Within PBEsol, MnCo4Al5 intermetallic in P4/mmm is found to have an electronic density of states near the Fermi level (within about 0.2 eV) of 0.470 states/eV per atom, a spin polarization near the Fermi level of -17.78 %, a highest spin magnetic moment among all atomic sites of 1.921 μ_B, a magnetocrystalline anisotropy energy E_MCA (positive favors an easy axis) of 0.037 meV/atom, a uniaxial magnetocrystalline anisotropy constant Ku (positive for easy axis) of 0.515 MJ/m³ and an orbital part of the moment on the most strongly magnetic element of 0.033 μ_B.

PtCd4 intermetallic in Ccce was studied in rev-vdW-DF2, where its electronic density of states near the Fermi level (within about 0.2 eV) equals 0.401 states/eV per atom.

Within PBEsol+SOC, PaAsTe in P4/nmm is found to have an electronic density of states near the Fermi level (within about 0.2 eV) of 1.677 states/eV per atom.

Mg3YLu2Pd2Au in Amm2 was studied in vdW-DF-C09, where its electronic density of states near the Fermi level (within about 0.2 eV) equals 0.769 states/eV per atom.

RhCu7 intermetallic in P-6m2 was studied in LDA, where its electronic density of states near the Fermi level (within about 0.2 eV) equals 0.409 states/eV per atom.

MnIrCoAl intermetallic in P4/nmm ([001] axis strained uniaxially by +1.6%) was studied in rVV10, where its electronic density of states near the Fermi level (within about 0.2 eV) equals 0.685 states/eV per atom, its spin polarization near the Fermi level equals 82.59 %, its highest spin magnetic moment among all atomic sites equals 3.048 μ_B, its magnetocrystalline anisotropy energy E_MCA (positive favors an easy axis) equals 0.258 meV/atom, its uniaxial magnetocrystalline anisotropy constant Ku (positive for easy axis) equals 3.143 MJ/m³ and its orbital part of the moment on the most strongly magnetic element equals 0.064 μ_B.

Within PBEsol, Hf2TiO in Cc (on the lattice of Hf2ZrO) is found to have an electronic density of states near the Fermi level (within about 0.2 eV) of 0.441 states/eV per atom, a Voigt–Reuss–Hill shear modulus of 57.59 GPa, a VRH-averaged elastic modulus E of 147.3 GPa, a Voigt-Reuss-Hill Poisson ratio ν_VRH of 0.279, an aggregate compressional wave velocity VP of 4.274 km/s and a transverse elastic wave velocity in the polycrystal of 2.367 km/s.

Hf2NiSi2 in C2/m was studied in AM05, where its electronic density of states near the Fermi level (within about 0.2 eV) equals 0.545 states/eV per atom.

Within LDA, IrMoO5 in Amm2 (at 6 GPa) is found to have an electronic density of states near the Fermi level (within about 0.2 eV) of 0.263 states/eV per atom.

ordered NaSi0.75Ge0.25 in Pmm2 was studied in TPSS, where its electronic density of states near the Fermi level (within about 0.2 eV) equals 0.261 states/eV per atom.

VIr3 in Pm-3m (at 2 GPa) was studied in HSE06, where its electronic density of states near the Fermi level (within about 0.2 eV) equals 0.344 states/eV per atom, its mean Fermi velocity ⟨vF⟩ equals 6.550 10⁵ m/s, its single-crystal elastic constant C44 equals 309.8 GPa, its Voigt-Reuss-Hill Poisson ratio ν_VRH equals 0.230, its aggregate compressional wave velocity VP equals 6.072 km/s and its transverse elastic wave velocity in the polycrystal equals 3.594 km/s.

Within LAK, AgInSn in P4mm (at 4 GPa) is found to have an electronic density of states near the Fermi level (within about 0.2 eV) of 0.352 states/eV per atom.

Within LDA, L12 Pt3In in Pm-3m is found to have an electronic density of states near the Fermi level (within about 0.2 eV) of 0.734 states/eV per atom and a mean Fermi velocity ⟨vF⟩ of 4.035 10⁵ m/s.

Within GAM, FeAu intermetallic in Pm-3m (remark: not the ground state) is found to have an electronic density of states near the Fermi level (within about 0.2 eV) of 1.455 states/eV per atom, a spin polarization near the Fermi level of -81.72 %, a highest spin magnetic moment among all atomic sites of 3.193 μ_B and a total-energy difference E − E_P4/mmm of 49.55 meV/atom. As measured, FeAu (P4/mmm) has an ordered moment of 2.5 μB (film, for Fe).

cesium manganese nickel chloride (CsMnNiCl6) in P312 was studied in LDA, where its electronic density of states near the Fermi level (within about 0.2 eV) equals 0.537 states/eV per atom, its spin polarization near the Fermi level equals 98.85 % and its highest spin magnetic moment among all atomic sites equals 3.586 μ_B.

Within HSE06, Pd6SbTe2 in I4mm (+1% biaxial strain in (001), no Poisson relaxation) is found to have an electronic density of states near the Fermi level (within about 0.2 eV) of 0.331 states/eV per atom, an energy relative to the unstrained structure of 2.322 meV/atom and an average in-plane stress (tensile positive) of 1.886 GPa.